Calculated properties

compound  space group  system  theory  remark  highest-frequency Γ mode without LO–TO splitting [cm-1]  experiment
cubic Ca3AlN  Pm-3m, #221  lattice fixed to that of Ca3GaN  DFT (PBEsol)  without LO-TO splitting  297  -
hexagonal aluminum monosulfide (AlS)  P6_3/mmc, #194  at p = 3 GPa  PET-OMAD-S+D3(BJ) (machine-learned potential)  without LO-TO splitting  527  -
Rb2CaCdF6  Fm-3m  -  r²SCAN+D3(BJ)  without LO-TO splitting  506  -
rhombohedral NaTlO  R-3m, #166  -  rev-vdW-DF2  without LO-TO splitting  364  -
TaPt5  Cmmm  -  DFT (PBEsol)  without LO-TO splitting  182  -
TiNbVW  F-43m  -  HSE06 hybrid DFT  without LO-TO splitting  228  -
monoclinic YGaI4  C2/m, #12  -  r²SCAN+rVV10  without LO-TO splitting  178  -
trigonal Zn3Pb3Se5Te  P3m1, #156  lattice fixed to that of Zn3Hg3Se5Te  PET-OMAD-S (machine-learned potential)  without LO-TO splitting  233  -
trigonal In5GaSb6  P31m, #157  -  r2SCAN meta-GGA  without LO-TO splitting  200  -
tetragonal YZrNb2Ge2  P4mm, #99  -  DFT (PBEsol)  without LO-TO splitting  271  -
trigonal ScAl5N6  P3m1, #156  (0001) in-plane biaxial strain of -1.5%  DFT (PBEsol)  without LO-TO splitting  845  -
MnGa2  P4/mmm  -  HSE06 hybrid DFT  doubtful; without LO-TO splitting  265  -
NbVRe2  Fm-3m  -  HSE06 hybrid DFT  without LO-TO splitting  275  -
chalcopyrite cadmium germanium phosphide  I-42d, #122  (110) in-plane biaxial strain of -3%  MACE-MPA-0 (machine-learned potential)  without LO-TO splitting  348  -
trigonal NaGaSbH  P3m1, #156  -  SevenNet-l3i5+D3(BJ) (machine-learned potential)  without LO-TO splitting  1336  -
hexagonal zinc diphosphide (ZnP2)  P6_3/mmc, #194  -  DFT-LDA  without LO-TO splitting  401  -
tetragonal europium dicarbide (EuC2)  I4/mmm, #139  (001) in-plane biaxial strain of +2%  DFT (PBEsol)  without LO-TO splitting  1742  unstrained EuC2 (C2/c): highest zone-centre phonon = 1837 cm⁻¹ (powder, Raman)
Sn4GeSe5  R-3m  -  r2SCAN meta-GGA  without LO-TO splitting  165  -
trigonal Tl2ZrF6  P-3m1, #164  at p = 2.5 GPa  DFT (PBEsol)  without LO-TO splitting  575  -
cubic potassium hexafluoroniobate (KNbF6)  Fm-3m, #225  -  r2SCAN meta-GGA  without LO-TO splitting  679  -
tetragonal SrTiSb  I4/mmm, #139  -  r2SCAN meta-GGA  doubtful: a missing or small moment may come from starting with too little spin, or none; without LO-TO splitting  221  -
tetragonal HfMoN  P4/nmm, #129  -  PET-MAD-S 1.6 (machine-learned potential)  without LO-TO splitting  592  -
tetragonal Be2SnGeAs4  I-4, #82  -  PET-OMat-S (machine-learned potential)  without LO-TO splitting  532  -
tetragonal YPdAlSi2  I-4m2, #119  -  DFT (PBEsol)  without LO-TO splitting  481  -